Calculations on NbSSeTe2W (P3m1) (2/2 SL) with PBE+D3(BJ) yield a volume of 21.9 Å³ per atom.
Calculations on ordered Cd0.5Hg0.5S (Pmc21) (1/1 SL) with DFT-r2SCAN yield a m_h* (harmonic average over directions) of 0.235 m₀.
Calculations on rock salt AgCl (Fm-3m) with BLYP yield an enthalpy of formation of -0.52 eV per atom. In the lab, it shows a formation enthalpy of -127 kJ/mol (298.15 K).
Calculations on NiPd (P-3m1) (2/2 SL) with DFT-PBE (remark: doubtful) yield a net magnetic moment μ of 0.51 μB per atom.
With WC, we obtain for BiPdPtSn (P3m1) (1/1 SL) a density of states within about 0.4 eV of the Fermi energy of 0.465 states/eV per atom.
Calculations on a freestanding sheet of SeTeW (bilayer, parallel stacking, Se over W) with HSE06@PBE yield a calculated band gap E_g of 1.40 eV.
With PBE+D3(BJ), we obtain for a freestanding sheet of MoSSe (180°-twisted bilayer with S in the hollow position) a binding energy per unit area between the two layers of 0.487 J/m².
With PET-OMAD-S (machine-learned potential), we obtain for TiMo2RuCN (Imm2) (1 + 1 superlattice) a volume of 11.8 Å³ per atom.
Calculations on CuFe2Ni4Pt (P2/m) (2/2 SL) with DFT-PBE yield a density of states within about 0.4 eV of the Fermi energy of 1.066 states/eV per atom, a spin polarisation of the electronic states near the Fermi level of -61.12 % and a maximum site-projected spin moment of 2.841 μB.
Calculations on CoNiPd (P3m1) with EAM (force field) yield a volume of 12.6 Å³ per atom.
With DFT (LDA), we obtain for a freestanding sheet of Bi2S3 (double layer, interlayer rotation 180°, S at the Bi top site) a CBM depth below vacuum of 5.61 eV.
With DFT-HSE06, we obtain for a freestanding sheet of BN (bilayer, parallel stacking, N over B) (remark: doubtful: the step to a band edge, which was taken from another method's bands, may not hold here) a calculated minimum direct band gap of 5.923 eV.
With DFT-PBE, we obtain for AlGaIn2N4 (Cm) (1/1 SL) a volume of 13.5 Å³ per atom.
With PBE+D3(BJ), we obtain for a freestanding sheet of SeSnTe a density of states within about 0.2 eV of the Fermi energy of 0.410 states/eV per atom.
Calculations on a freestanding sheet of Bi2SeTe2 (bilayer, parallel stacking, Te over Se) with revPBE+D3(BJ) (remark: doubtful) yield a VBM depth below vacuum of 5.51 eV.
Calculations on Co8PdRu (P2/c) (2/2 SL) with DFT-PBEsol yield an enthalpy of formation of 0.12 eV per atom.
Calculations on IrNiY (Imma) (1/1 SL) with PET-OMat-S (machine-learned potential) yield an enthalpy of formation of -0.67 eV per atom.
With PET-OMAD-S (machine-learned potential), we obtain for chalcopyrite AgAlSe2 (I-42d) an enthalpy of formation of -0.57 eV per atom.
Calculations on Mo3Ir (Pm-3n) with PET-MAD-S 1.6 (machine-learned potential) yield a volume of 15.3 Å³ per atom.
With DFT-PBEsol, we obtain for MnRuO3 (R3c) a net magnetic moment μ of 0.60 μB per atom.
Calculations on AsGaInP (P-4m2) (2/2 SL) with DFT-r2SCAN yield a m_h* (harmonic average over directions) of 0.140 m₀, a G_H of 39.58 GPa, a VRH Young's modulus of 99.96 GPa, a stiffness matrix element C11 of 130.4 GPa, a stiffness matrix element C12 of 26.67 GPa and a stiffness matrix element C13 of 52.16 GPa.
With DFT (LDA), we obtain for BaCaO6Zr2 (Amm2) (remark: doubtful: it includes the strain energy of another functional's geometry) an enthalpy of formation of -3.60 eV per atom.
With DFT (LDA), we obtain for a sheet of Ge2SbBiSe5 (two layers, parallel, Se over Se) (remark: doubtful) a CBM depth below vacuum of 5.02 eV.
Calculations on 2H delafossite CuGaO2 with DFT (LDA) yield a volume of 10.7 Å³ per atom. Experimentally, CuGaO2 (R-3m) has a volume of 11.32 Å³/atom (diffraction).
Calculations on GeHfO8Zr2 (P1) (1/1 SL) with DFT-HSE06 yield a calculated band gap E_g of 5.63 eV.
With SCAN, we obtain for GePbSiSn (Pmm2) (3/3 SL) (remark: doubtful: it includes the strain energy of another functional's geometry) an enthalpy of formation of 0.24 eV per atom.
Calculations on a freestanding sheet of I2Pb (bilayer, parallel stacking, I above subsurface I) with HSE03 yield a calculated minimum direct band gap of 3.010 eV.
With DFT-PBE, we obtain for BCHfTi (Pc) (2/2 SL) a volume of 11.3 Å³ per atom.
With DFT-PBEsol, we obtain for AlB2-type TaB2 (P6/mmm) a volume of 9.1 Å³ per atom. When it is measured, the volume is 8.81 Å³/atom (diffraction).
With DFT-PBEsol, we obtain for RuSi2 (Fm-3m) a density of states within about 0.4 eV of the Fermi energy of 0.634 states/eV per atom.
With DFT-r2SCAN, we obtain for AlBW MAB phase a lattice parameter a of 3.202 Å, a cell parameter along the b axis of 13.92 Å, a lattice constant c of 3.106 Å, a ρ of 10.64 g/cm3, an average nearest-neighbor distance of 2.163 Å and an avg. NN distance (Al) of 2.303 Å. Measurements on it find a = 3.202, b = 13.906, c = 3.102 Å (single crystal, 293 K, single-crystal diffraction, on the paper's own axes).
Calculations on SnSTe (P3m1) with PBE+D3(BJ) yield a ρ of 5.824 g/cm3, an average nearest-neighbor distance of 2.745 Å, a lattice parameter a of 3.854 Å, a lattice constant c of 6.171 Å and an average distance from Te to its 3 nearest neighbors of 2.921 Å.